Simulation summary

| Compound | Symmetry | System | Method | Result | experiment |
|---|---|---|---|---|---|
| neptunium(III) bromide | P63/m | - | GGA-PBEsol | a-axis lattice constant 7.787 Å; lattice parameter c 4.352 Å; D_calc 6.928 g/cc; nearest-neighbor distance averaged over all atoms 3.003 Å; minimum nearest-neighbour distance 3.003 Å | a = 7.917, c = 4.382 Å (diffraction), density = 6.62 g/cm³ (α, hexagonal) |
| Y4CuSn8 | Pmm2 | - | r²SCAN | a-axis lattice constant 4.325 Å; unit cell dimension b 4.398 Å; lattice parameter c 17.29 Å | - |
| SbTeBr | P3m1 | - | HSE06+D3 | a-axis lattice constant 4.175 Å; lattice parameter c 6.621 Å; D_calc 5.471 g/cc; nearest-neighbor distance averaged over all atoms 2.971 Å; mean Te–neighbor distance (3 nearest neighbors) 2.944 Å | - |
| Pd4Zr3 | R-3 | substitutional indium on the palladium site (In_Pd) (site 2 of 3), site fraction 1/16 | r²SCAN | a-axis lattice constant 12.63 Å; lattice parameter c 5.584 Å; average of the 8 shortest interatomic distances from the doping site 3.014 Å; ΔV/V (per-atom volumes) 1.680 % | - |